First-principles data

Crystal, Space group, Case, Theory, Remark, Magnetic moment [Bohr magnetons per atom], experiment
PtV, #221, at the lattice parameters of VRu, DFT-r2SCAN, -, 1.23, -
W2Ru2GeSi7, P4mm, -, DFT-PBEsol, -, 0.02, -
Gd3ScC, Pm-3m, -, PBEsol+SOC, -, 4.57, -
CoLiBr4, #82, -, AM05, -, 0.00, -
PbFeAg2S4, #42, -, rev-vdW-DF2, -, 0.00, -
MnCa2O3, #71, at the lattice parameters of Ca2CuO3, BEEF-vdW, -, 0.58, -
isoferroplatinum (Pt3Fe), -, uniaxially strained by +3% along [110], DFT-HSE06, not the ground state, 1.32, "unstrained Pt3Fe (disordered fcc, Fm-3m): saturation moment per atom 1 μB (disordered by cold working, low temperature)"
C15 Ir2Nd, -, -, DFT-PBEsol, -, 0.98, "saturation moment per atom 0.533 μB (MgCu2 type, 0 K)"
MgNiO2, Pmmm, -4.5% uniaxial strain along [001], PBEsol+U, -, 0.00, -
LaMnBiO6, P312, -, PBEsol+U, not the ground state, 0.33, -
Pt5V, #65, -, DFT (LDA), -, 0.07, -
SnCoBa2, #160, -, PBEsol+SOC, -, 0.24, -
InMn2CuS4, #121, -, PBEsol+U, -, 0.00, -
MnScLi2Se4, #10, -, M06-SX, -, 0.50, -
Ce3NaRb2S6, #12, -, DFT-r2SCAN, -, 0.25, -
Cu2Si2S3O3, #25, -, DFT (LDA), -, 0.00, -
IrRuMoO6, #156, under biaxial strain of -0.5% in the (0001) plane, HSE12s, -, 0.21, -
SnCoMn2, #216, under biaxial strain of +2% in the (111) plane, SCAN, "doubtful: the run may have ended in a false, metastable or unconverged electronic or spin state", 2.25, "unstrained SnCoMn2 (F-43m): saturation moment per atom 0.745 μB (polycrystal, 5 K, SQUID)"
Co2Zn3Y, #65, -, DFT-r2SCAN, -, 0.44, -
GaMn2AgTe4, #121, -, mBJ, -, 0.00, -
B2 CoFe, Pm-3m, -2% biaxial strain in the (111) plane, LAK, -, 2.40, unstrained CoFe (Pm-3m): saturation moment per atom 2.4 μB (nearly complete atomic order)
Ti2V3CN4, P-6m2, on the lattice of Ti2Nb3CN4, MS-PBEl, -, 0.13, -
Ni5Pt, #187, under biaxial strain of +0.75% in the (0001) plane, HSEsol, -, 0.95, -
ZnFe, #221, -, DFT-HSE06, -, 1.53, -
spinel V2MgO4, -, uniaxially strained by -1.6% along [001], DFT-HSE06, not the ground state, 0.57, -
tetragonal manganese mononitride, -, uniaxially strained by -1.5% along [110], r²SCAN+rVV10, -, 0.00, -
inverse Heusler SnRuMn2, #216, -, DFT-HSE06, -, 2.04, -
InCo2Ta, #225, -, DFT (LDA), -, 0.34, -
nickel niobate, #12, -, DFT-r2SCAN, -, 0.22, -
Ni7Li, #225, -, PBEsol+SOC, -, 0.47, -
ZnCuEu2, #160, -, DFT (LDA), -, 3.60, -
LaMnSbO6, P312, -1% biaxial strain in the (10-10) plane, optB86b-vdW+U, -, 0.33, -